DFT results

| crystal | symmetry | system | functional | remark | result | experiment |
|---|---|---|---|---|---|---|
| C23H6F10O2S2 | No. 2 | at a pressure of 2 GPa | r2SCAN+D3(BJ) | doubtful | harmonic average of the effective mass of holes over crystal directions 2.132 mₑ | - |
| C6H2B2Cl2Se4 | P-1 | at 2 GPa | r2SCAN+D3(BJ) | doubtful | harmonic average of the effective mass of holes over crystal directions 1.950 mₑ | - |
| NaH3NBr | No. 4 | - | PBEsol | - | harmonic average of the effective mass of holes over crystal directions 3.198 mₑ | - |
| W3CrO12 | Cm | - | r2SCAN | doubtful | harmonic average of the effective mass of holes over crystal directions 1.745 mₑ | - |
| C4H3P3 | Pc | - | LDA | doubtful | harmonic average of the effective mass of holes over crystal directions 2.992 mₑ | - |
| PbGeTeO6 | No. 149 | - | r2SCAN | - | harmonic average of the effective mass of holes over crystal directions 0.653 mₑ; shear modulus (VRH average) 53.59 GPa; VRH-averaged elastic modulus E 139.5 GPa; elastic stiffness constant C11 258.8 GPa; elastic stiffness constant C12 117.1 GPa | - |
| CaLiP | No. 194 | - | PBEsol | - | harmonic average of the effective mass of holes over crystal directions 0.251 mₑ; shear modulus (VRH average) 44.51 GPa; VRH-averaged elastic modulus E 104.5 GPa; elastic stiffness constant C11 126.8 GPa; elastic stiffness constant C12 27.81 GPa | - |
| C7H4NiO2S7 | No. 15 | at a pressure of 4 GPa | vdW-DF-cx | - | harmonic average of the effective mass of holes over crystal directions 2.262 mₑ | - |
| Rh4Sb4SeS3 | No. 146 | +1.5% equibiaxial strain in (0001) | GLLB-SC | - | harmonic average of the effective mass of holes over crystal directions 0.364 mₑ | - |
| In3AlP3As | No. 156 | - | TASK | - | harmonic average of the effective mass of holes over crystal directions 0.274 mₑ | - |
| Cd3ZnSTe3 | No. 160 | - | r2SCAN | - | harmonic average of the effective mass of holes over crystal directions 0.229 mₑ; median optical transition energy 4.807 eV | - |
| CaSO | No. 44 | - | r2SCAN | - | harmonic average of the effective mass of holes over crystal directions 1.220 mₑ | - |
| C9H3Cl2NO2S | No. 15 | - | LDA | doubtful | harmonic average of the effective mass of holes over crystal directions 5.183 mₑ | - |
| C6H12N2PdS4 | No. 2 | at a pressure of 6 GPa | rev-vdW-DF2 | - | harmonic average of the effective mass of holes over crystal directions 1.981 mₑ | - |
| NaLuTe2 | No. 166 | - | r2SCAN | - | harmonic average of the effective mass of holes over crystal directions 0.327 mₑ | - |
| Al6P4SbAs | No. 21 | - | PBEsol+D3(BJ) | - | harmonic average of the effective mass of holes over crystal directions 0.311 mₑ | - |
| K3Rb2AuO2Te | P-4m2 | - | r2SCAN+D3(BJ)-ATM | doubtful | harmonic average of the effective mass of holes over crystal directions 2.031 mₑ | - |
| KLuO2 | P63/mmc | - | PBEsol | - | harmonic average of the effective mass of holes over crystal directions 1.215 mₑ; shear modulus (VRH average) 56.49 GPa; VRH-averaged elastic modulus E 140.9 GPa; elastic stiffness constant C11 211.4 GPa; elastic stiffness constant C12 56.87 GPa | - |
| MgCdZn4Se6 | No. 156 | uniaxial [1-100] strain of -1.5% | PBEsol | - | harmonic average of the effective mass of holes over crystal directions 0.348 mₑ; E(ε) − E(0) 1.143 meV/atom; uniaxial stress (+ tensile, − compressive) -0.944 GPa | - |
| C4H5BrN2O | No. 2 | at a pressure of 2 GPa | optB88-vdW | - | harmonic average of the effective mass of holes over crystal directions 2.638 mₑ | - |
| NaAgTa2N4 | No. 1 | - | PBEsol | doubtful: it relaxed to a cell whose proportions differ from the given one's by over 8% | harmonic average of the effective mass of holes over crystal directions 1.245 mₑ; energy relative to the I-4 ordering 1.008 meV/atom | - |
| Na4LiI5 | No. 166 | ε_biax = +2% in the (11-20) plane, all other strains zero | r2SCAN | - | harmonic average of the effective mass of holes over crystal directions 0.920 mₑ; E(ε) − E(0) 3.155 meV/atom; mean in-plane stress (negative in compression) 0.747 GPa | - |
| C2H6Zn | No. 14 | - | r2SCAN+D3(BJ)-ATM+SOC | doubtful | harmonic average of the effective mass of holes over crystal directions 2.545 mₑ | - |
| C6H8O4 | No. 1 | +2.4% equibiaxial strain in (010) | r2SCAN+D3(BJ) | doubtful | harmonic average of the effective mass of holes over crystal directions 4.696 mₑ | - |
| MgZnGa4O8 | Amm2 | - | mBJ | doubtful | harmonic average of the effective mass of holes over crystal directions 2.401 mₑ | - |
| double perovskite Sr2NiWO6 | No. 87 | +2% axial strain along [001] at fixed cross-section | vdW-DF-cx | - | harmonic average of the effective mass of holes over crystal directions 0.781 mₑ; max. atomic spin moment m_s 1.567 μ_B | unstrained Sr2NiWO6 (tetragonal B-site ordered double perovskite, I4/m): ordered moment = 1.9 μB (for Ni, 1.5 K, neutron powder diffraction) |
| ZnAlPSe | No. 160 | - | r2SCAN+SOC | - | harmonic average of the effective mass of holes over crystal directions 0.334 mₑ | - |
| Ca2CdSbBi | No. 36 | - | r2SCAN | - | harmonic average of the effective mass of holes over crystal directions 0.134 mₑ | - |
| ZrSnSe2S2 | No. 81 | at a pressure of 3 GPa | PBEsol | doubtful | harmonic average of the effective mass of holes over crystal directions 0.779 mₑ | - |
| SrPbO2 | No. 164 | - | MGGAC | - | harmonic average of the effective mass of holes over crystal directions 0.743 mₑ | - |
| CH2ClI | No. 33 | -0.5% equibiaxial strain in (001) | LDA | - | harmonic average of the effective mass of holes over crystal directions 2.628 mₑ | - |
| Sc3Ga2N5 | No. 119 | - | MGGAC | - | harmonic average of the effective mass of holes over crystal directions 1.153 mₑ | - |